Simulation summary

When Hg3 In2 S1 Se5 (R3) is calculated with r²SCAN+rVV10, the net spin moment is 0.0 Bohr magnetons per atom.
When Nb1 S4 W1 (Pmmn) is calculated with r²SCAN+D4, the elastic shear modulus is 33 GPa and the modulus of elasticity is 82 GPa.
When La3 O6 Sc1 (R-3) is calculated with r2SCAN, the theoretical electronic band gap is 4.5 eV.
When Al2 Re1 (Fddd) is calculated with r2SCAN (remark: the magnetic order is undecided), the net spin moment is 0.2 Bohr magnetons per atom.
When Mg1 Te3 Zn2 (Cc) is calculated with TASK, the theoretical min. direct gap minus Eg (TASK mGGA) is 0.00 eV.
When the (010) surface of KCuHfS3 (Cmcm) (atoms: as cut) is calculated with r²SCAN+rVV10, the semilocal IP is 1.21 eV and the electron affinity at the semilocal level is 0.26 eV.
We ran HSE06 on NiB12S11O54 (P1) and found that its theoretical electronic band gap is 2.4 eV.
When O5 Sr2 Y2 (Cmcm) is calculated with r2SCAN, the ρ is 5.16 g/cm^3, the energy relative to competing phases is 42 meV/atom and the crystal binding energy relative to isolated atoms is 6.33 eV/atom.
When the (103) surface of Ga4SnSb2Te (I-42m) is calculated with r²SCAN+rVV10, the surface energy γ is 0.7 J m-2.
We ran r2SCAN on Ir4CuB3 (Pmmm) and found that its V/N is 11 A^3/atom.
When Fe2 Ge3 O8 (P4_332) is calculated with HSE06, the formation energy is -1.7 eV/atom.
When Bi1 Ca5 Pd2 (I4/mcm) is calculated with r2SCAN, the formation energy is -0.7 eV/atom.
We ran r2SCAN on Al1 Co2 Mn1(110) surface (Fm-3m) and found that its molecular H2 adsorption energy (DFT, r2SCAN) is -0.11 eV.
When Sb1 Se1 Th1(110) surface (P4/nmm) is calculated with r2SCAN, the work function is 3.5 eV.
When the Cl interstitial (Cl_i) in Ga1 Ge2 Sb1 (I-42d) is calculated with a hydrogen-like model (on r²SCAN+rVV10's band mass) (remark: a hydrogen-like estimate), the EC − ED is 0.00 eV and the deepest defect transition level, from the nearer of the VBM and CBM is 0.00 eV.
We ran RPBE on MAX-phase Zr2InN(0001) surface (remark: on the Zr side of (0001), next to Zr) and found that its DFT-RPBE N2 dissociation barrier relative to the adsorbed molecule is 0.68 eV and its RPBE dissociative adsorption energy of N2 (adjacent fragments) is -4.64 eV.
When B2 Mn1 Mo2 (P4/mbm) is calculated with r2SCAN, the elongation of the Wulff polyhedron is 1.03, the degree of flatness of the equilibrium particle shape is 1, the average surface energy of the equilibrium crystal shape is 3.14 J m-2 and the energy of formation of a 5 nm nanocrystal is -0.235 eV/atom.
We ran r2SCAN on the H interstitial (H_i) in Ga5 Mn2 Y1 (I4/mmm) and found that its single-atom hydrogen binding energy in the host is -0.33 eV, its change in cell volume induced by one extra hydrogen atom is 3.7 Å^3 and its change in total magnetic moment of the cell on adding one H atom is 0.06 μB.
When Mn1 O8 Ta2 Zn2(100) surface (C2/c) is calculated with r²SCAN+U, the surface energy γ is 0.7 J m-2.
We ran r²SCAN+rVV10 on arsenious oxide (P2_1) and found that its V/N is 16 A^3/atom. When As2O3 (P21/c) is measured, the volume is 15.30 Å³/atom (diffraction).
We ran r²SCAN, with faces that a learned potential relaxed and DFT didn't on Al1 B8 Ta3 (P6/mmm) and found that its formation energy of a 5 nm nanoparticle from MLIP-relaxed slabs (no DFT relaxation) is -0.332 eV/atom.
We ran TASK on B2 Ca1 O6 Ti1 (R-3) and found that its theoretical min. direct gap minus Eg (TASK mGGA) is 0.00 eV.
When Ag1 O4 Ra2 Sc1 (P4/mmm) is calculated with r2SCAN, the net spin moment is 0.0 Bohr magnetons per atom.
When the (01-12) surface of Sm2Rh3Ga (R-3m) is calculated with r2SCAN (remark: on (01−12), C next to Rh and Sm, H to Rh), the kinetic barrier to dissociation of surface-bound CH4 with the r2SCAN meta-GGA is 0.83 eV, the activation barrier Ea for dissociative adsorption of CH4(g) calculated with the r2SCAN functional is 0.589 eV and the r2SCAN transition-state energy for CH4 dissociation is 0.59 eV.